Calculations on Pt₆CrV in P4/mmm, no. 123 with GGA-PBEsol (remark: doubtful) yield a magnetocrystalline anisotropy (positive for an easy axis) of 0.238 meV/atom and a magnetocrystalline anisotropy per volume (positive for an easy axis) of 2.647 MJ/m³.
Calculations on Pt₃Pd₃Cr₂ in Fmmm, no. 69 with GGA-PBEsol (remark: doubtful: a label or description may not fit the structure that was computed) yield a magnetocrystalline anisotropy (positive for an easy axis) of 0.612 meV/atom, a magnetocrystalline anisotropy per volume (positive for an easy axis) of 6.904 MJ/m³ and an orbital moment of the most magnetic element of 0.099 μB.
With GGA-PBEsol, we obtain for Co₄FeSi₃ in Cmmm, no. 65 (remark: doubtful) a magnetocrystalline anisotropy (positive for an easy axis) of -0.057 meV/atom and a magnetocrystalline anisotropy per volume (positive for an easy axis) of -0.884 MJ/m³.
With rVV10, we obtain for NiPt₂ (001) in I4/mmm, no. 139 (d_slab = 22.0 Å) (remark: doubtful) a magnetocrystalline anisotropy (positive for an easy axis) of -0.246 meV/atom and a magnetocrystalline anisotropy per area of the film (positive for an easy axis) of -6.079 mJ/m².
Calculations on OsCo₃V₄ in Im3̄m, no. 229 with DFT-LDA yield a magnetocrystalline anisotropy (positive for an easy axis) of 0.000 meV/atom, a magnetocrystalline anisotropy per volume (positive for an easy axis) of 0.000 MJ/m³, an orbital moment of the most magnetic element of 0.042 μB, an energy of mixing from VCo and VOs in the Pm-3m structure of -12.44 meV/atom, a Poisson's ratio (Hill average) of 0.377 and a longitudinal speed of sound in a polycrystal of 5.962 km/s.
With GGA-PBEsol, we obtain for alpha-Co (0001) in P6₃/mmc, no. 194 (d_slab = 6.0 Å) (remark: doubtful) a magnetocrystalline anisotropy (positive for an easy axis) of 0.159 meV/atom and a magnetocrystalline anisotropy per area of the film (positive for an easy axis) of 1.469 mJ/m².
Calculations on a sheet of Fe2Te in P-3m1 (1 layer) with DFT-LDA (remark: doubtful) yield a magnetocrystalline anisotropy (positive for an easy axis) of 0.172 meV/atom, a magnetocrystalline anisotropy per area of the film (positive for an easy axis) of 1.280 mJ/m² and an orbital moment of the most magnetic element of 0.029 μB.
With GGA-PBEsol, we obtain for OsCoV₂ in P4/mmm, no. 123 (remark: doubtful) a magnetocrystalline anisotropy (positive for an easy axis) of 0.033 meV/atom and a magnetocrystalline anisotropy per volume (positive for an easy axis) of 0.422 MJ/m³.
Calculations on Pt₂Fe (001) in I4/mmm, no. 139 (d_slab = 17.0 Å) with WC (remark: doubtful) yield a magnetocrystalline anisotropy (positive for an easy axis) of 1.848 meV/atom.
In the lab, PtCo (P4/mmm) shows a magnetic anisotropy constant of 4.9 MJ/m³. Calculations on L10 PtCo with GGA-PBEsol (remark: doubtful) yield a magnetocrystalline anisotropy (positive for an easy axis) of 0.694 meV/atom and a magnetocrystalline anisotropy per volume (positive for an easy axis) of 8.611 MJ/m³.
With DFT-LDA, we obtain for Ni4MnFe3 in I4/mmm a magnetocrystalline anisotropy (positive for an easy axis) of 0.061 meV/atom, a magnetocrystalline anisotropy per volume (positive for an easy axis) of 0.951 MJ/m³, an orbital moment of the most magnetic element of 0.019 μB, a Poisson's ratio (Hill average) of 0.284, a longitudinal speed of sound in a polycrystal of 6.535 km/s and a transverse speed of sound in a polycrystal of 3.591 km/s.
Calculations on Zn₃AlMn₄ in Im3̄m, no. 229 with GGA-PBEsol yield a magnetocrystalline anisotropy (positive for an easy axis) of 0.000 meV/atom, a magnetocrystalline anisotropy per volume (positive for an easy axis) of 0.000 MJ/m³, an orbital moment of the most magnetic element of 0.017 μB, an energy of mixing from MnAl and MnZn in the Pm-3m structure of 9.972 meV/atom and a Poisson's ratio (Hill average) of 0.325.
With GGA-PBEsol, we obtain for MnWPtNi in Pmmm (remark: doubtful) a magnetocrystalline anisotropy (positive for an easy axis) of 0.205 meV/atom and a magnetocrystalline anisotropy per volume (positive for an easy axis) of 2.546 MJ/m³.